Experimentally, HInO2 (Pmn21) has a = 3.27, b = 4.56, c = 5.26 Å (diffraction, on the paper's own axes). Experimentally, HInO2 (Pmn21) at ambient pressure has a density of 6.25 g/cm³ (X-ray density). PBE predicts that HInO<sub>2</sub> (Pmn2<sub>1</sub>) (at 10 gigapascals) has a unit-cell edge length a of 3.258 Å, a b-axis lattice constant of 4.500 Å, a ρ<sub>calc</sub> of 6.385 g/cm3, a mean nearest-neighbor separation of 1.421 Å and an average of the 6 shortest interatomic distances from the In site of 2.167 Å.

LDA gives Hf<sub>2</sub>SrBaO<sub>6</sub> (P4/mmm) (at 12 gigapascals) a unit-cell edge length a of 4.018 Å, a unit cell dimension c of 8.034 Å, a ρ<sub>calc</sub> of 8.680 g/cm3, a mean nearest-neighbor separation of 2.166 Å and an average of the 6 shortest interatomic distances from the Hf site of 2.009 Å.

PBEsol predicts that Pt4GeSi3 (Pm) (-2.4% uniaxial strain along [100]) has a unit-cell edge length a of 5.495 Å, a b-axis lattice constant of 3.664 Å, a unit cell dimension c of 6.002 Å, a ρ<sub>calc</sub> of 12.88 g/cm3, a mean nearest-neighbor separation of 2.421 Å and a shortest bond length from Ge to its first coordination sphere of 2.491 Å.

PBE gives In6AlSb7 (R3) (-2.4% biaxial strain in the (0001) plane) a unit-cell edge length a of 12.01 Å, a unit cell dimension c of 11.55 Å, a ρ<sub>calc</sub> of 5.421 g/cm3, a mean nearest-neighbor separation of 2.774 Å, a shortest bond length from Al to its first coordination sphere of 2.678 Å and a longest center-to-vertex distance in the Al coordination polyhedron of 2.708 Å.

PBE+D3(BJ) gives ordered GaTe$_{0.25}$Se$_{0.25}$S$_{0.5}$ (P3m1, no. 156) a unit-cell edge length a of 3.777 Å, a unit cell dimension c of 15.73 Å, a ρ<sub>calc</sub> of 4.697 g/cm3, a mean nearest-neighbor separation of 2.450 Å, a shortest bond length from S to its first coordination sphere of 2.402 Å and a longest center-to-vertex distance in the S coordination polyhedron of 2.405 Å.

PBEsol predicts that Cu2InAlO4 (C2/m) (+1% uniaxial strain along [100]) has a unit-cell edge length a of 11.62 Å, a b-axis lattice constant of 3.038 Å, a unit cell dimension c of 5.397 Å, a ρ<sub>calc</sub> of 5.875 g/cm3, a mean nearest-neighbor separation of 1.893 Å and a shortest bond length from Al to its first coordination sphere of 1.915 Å.

r2SCAN gives Ga<sub>4</sub>ScYN<sub>6</sub> (Cm) a unit-cell edge length a of 5.822 Å, a b-axis lattice constant of 10.11 Å, a unit cell dimension c of 5.222 Å, a ρ<sub>calc</sub> of 5.365 g/cm3, a mean nearest-neighbor separation of 1.987 Å and a lattice angle β of the conventional cell of 90.14 deg.

Experiment gives Ta2Si (I4/mcm) a = 6.1 Å (tetragonal) and a density of 13.54 g/cm³ (X-ray). PBEsol gives Ta2Si (I4/mcm) a unit-cell edge length a of 6.143 Å, a unit cell dimension c of 5.044 Å, a ρ<sub>calc</sub> of 13.61 g/cm3, a mean nearest-neighbor separation of 2.589 Å, a shortest bond length from Si to its first coordination sphere of 2.522 Å and a longest center-to-vertex distance in the Si coordination polyhedron of 2.623 Å.

Measurements on Sn3N4 (γ, spinel, Fd-3m) at ambient pressure find a density of 7.42 g/cm³. PBEsol gives Sn<sub>3</sub>N<sub>4</sub> (P6<sub>3</sub>/m) (at 20 gigapascals) a unit-cell edge length a of 8.388 Å, a unit cell dimension c of 3.343 Å, a ρ<sub>calc</sub> of 6.720 g/cm3, a mean nearest-neighbor separation of 1.961 Å and an average of the 4 shortest interatomic distances from the Sn site of 1.977 Å.

In the lab, MnHfP (Pnma) shows a = 6.38, b = 3.61 Å (single crystal, single-crystal X-ray analysis, on the paper's own axes). PBE predicts that MnHfP (Pnma) has a unit-cell edge length a of 6.376 Å, a b-axis lattice constant of 3.599 Å and a unit cell dimension c of 7.451 Å.

PBE predicts that TaBiPb<sub>2</sub>O<sub>6</sub> (P4/mmm) has a unit-cell edge length a of 4.270 Å, a unit cell dimension c of 8.590 Å, a ρ<sub>calc</sub> of 9.545 g/cm3, a mean nearest-neighbor separation of 2.243 Å, a shortest bond length from O to its first coordination sphere of 1.940 Å and a longest center-to-vertex distance in the O coordination polyhedron of 2.135 Å.

In experiments on unstrained CrO2 (P42/mnm), the density is 4.8 g/cm³ (powder). In experiments on unstrained CrO2 (tetragonal, P42/mnm), a = 4.41, c = 2.91 Å. PBEsol predicts that rutile CrO2 (P42/mnm) (+0.5% uniaxial strain along [001]) has a unit-cell edge length a of 4.389 Å, a unit cell dimension c of 2.904 Å, a ρ<sub>calc</sub> of 4.985 g/cm3, a mean nearest-neighbor separation of 1.884 Å, a shortest bond length from O to its first coordination sphere of 1.884 Å and a longest center-to-vertex distance in the O coordination polyhedron of 1.896 Å.

PBE predicts that PbCsClBr<sub>2</sub> (P4/mmm) has a unit-cell edge length a of 5.876 Å, a unit cell dimension c of 12.03 Å, a ρ<sub>calc</sub> of 4.280 g/cm3, a mean nearest-neighbor separation of 3.183 Å, a shortest bond length from Br to its first coordination sphere of 2.938 Å and a longest center-to-vertex distance in the Br coordination polyhedron of 3.028 Å.

PBE predicts that NiCo<sub>3</sub>Fe<sub>4</sub> (P4/mmm) has a unit-cell edge length a of 5.667 Å, a unit cell dimension c of 2.866 Å, a ρ<sub>calc</sub> of 8.280 g/cm3 and a mean nearest-neighbor separation of 2.458 Å.

r2SCAN predicts that ZnMgO<sub>2</sub> (R3m) has a unit-cell edge length a of 3.228 Å, a unit cell dimension c of 15.71 Å, a ρ<sub>calc</sub> of 4.277 g/cm3, a mean nearest-neighbor separation of 1.967 Å, a shortest bond length from Zn to its first coordination sphere of 1.970 Å and a longest center-to-vertex distance in the Zn coordination polyhedron of 1.983 Å.

PBEsol gives GeSi<sub>2</sub>O<sub>6</sub> (C222) (+1% biaxial strain parallel to (010)) a unit-cell edge length a of 5.195 Å, a b-axis lattice constant of 8.937 Å, a unit cell dimension c of 5.725 Å, a ρ<sub>calc</sub> of 2.809 g/cm3, a mean nearest-neighbor separation of 1.634 Å and a shortest bond length from Si to its first coordination sphere of 1.621 Å.